## Fe5Pd (P4/nmm)
r2SCAN results
V/N: 12.4 Å³ per atom

## Ag2 Li1 O4 V1 (No. 132)
r2SCAN results
V/N: 13.3 Å³ per atom

## O4 Sc2 Sn1 (No. 14)
r2SCAN+rVV10 results
V/N: 14.0 Å³ per atom

## C4 Co3 Fe1 Lu2 Y2 (No. 115)
r2SCAN results
V/N: 14.9 Å³ per atom

## B1 Sn1 Tb3 (No. 221)
r2SCAN results
V/N: 25.4 Å³ per atom

## Li1 Mn2 O4 (No. 115)
r2SCAN+U results
V/N: 10.1 Å³ per atom
experiment: Li1 Mn2 O4 (Fd-3m): volume 10.02 Å³/atom (diffraction)

## Co1 Fe1 Ge2 (No. 65)
r2SCAN results
V/N: 14.0 Å³ per atom

## Bi4 Cu2 Sn2 Sr1 (No. 65)
r2SCAN results
V/N: 27.6 Å³ per atom

## Zn2InCrS5 (P3m1)
r2SCAN+rVV10 results
V/N: 19.7 Å³ per atom

## Bi1 Cl5 Sn1 (No. 4)
r2SCAN+rVV10 results
V/N: 28.0 Å³ per atom

## In1 Sb1 Te1 Zn1 (No. 156)
r2SCAN results
V/N: 32.2 Å³ per atom

## Al1 Os3 Tc4 (No. 12), no spin
r2SCAN results
V/N: 14.1 Å³ per atom

## Nb2 O8 Sr3 (No. 166)
r2SCANh results
V/N: 15.6 Å³ per atom

## Cu1 Ir2 O5 (No. 7)
r2SCAN results
V/N: 10.4 Å³ per atom

## Nd1 O6 Rb1 Ta2 (No. 14)
r2SCAN results
V/N: 13.1 Å³ per atom

## Bi1 Ge4 Te5 (No. 71)
r2SCAN+rVV10 results
V/N: 27.6 Å³ per atom

## Y7B3 (P21/m)
r2SCAN results
V/N: 24.5 Å³ per atom

## Fe3 Ge1 Nb1 Sc1 (No. 186)
r2SCAN results
V/N: 14.3 Å³ per atom

## K1 Ta36 Te10 W4 (No. 87), no spin
r2SCAN results
V/N: 22.0 Å³ per atom

## Ba1 Bi2 Ti2 (No. 139)
PBEsol results
V/N: 27.6 Å³ per atom

## Al3 C1 O2 (No. 1)
r2SCAN+rVV10 results
V/N: 10.3 Å³ per atom

## Sn2BiF (P1)
r2SCAN+rVV10 results
V/N: 28.5 Å³ per atom

## O3 Tc1 Tl1 (No. 221)
r2SCAN results
V/N: 12.3 Å³ per atom

## Nb1 O5 Ru1 (No. 14)
r2SCAN+rVV10 results
V/N: 11.1 Å³ per atom

## B2 Ba3 (No. 193)
r2SCAN results
V/N: 42.8 Å³ per atom

## Mn1 P2 S1 Zr1 (No. 12)
r2SCAN+rVV10 results
V/N: 15.9 Å³ per atom

## Mn2 S5 Si1 Zn1 (No. 35)
r2SCAN results
V/N: 21.4 Å³ per atom

## Ba4 Co1 O4 S1 (No. 156)
r2SCAN results
V/N: 21.2 Å³ per atom

## As2 Ba3 In1 Na1 O5 Sc2 (No. 119)
r2SCAN results
V/N: 18.9 Å³ per atom

## Bi2 Co2 O5 (No. 29)
r2SCAN+U+rVV10 results
V/N: 14.8 Å³ per atom

## Be1 Fe2 Si1 Y1 (No. 107)
r2SCAN results
V/N: 14.6 Å³ per atom

## Co2 In2 Si3 (No. 194)
r2SCAN results
V/N: 15.1 Å³ per atom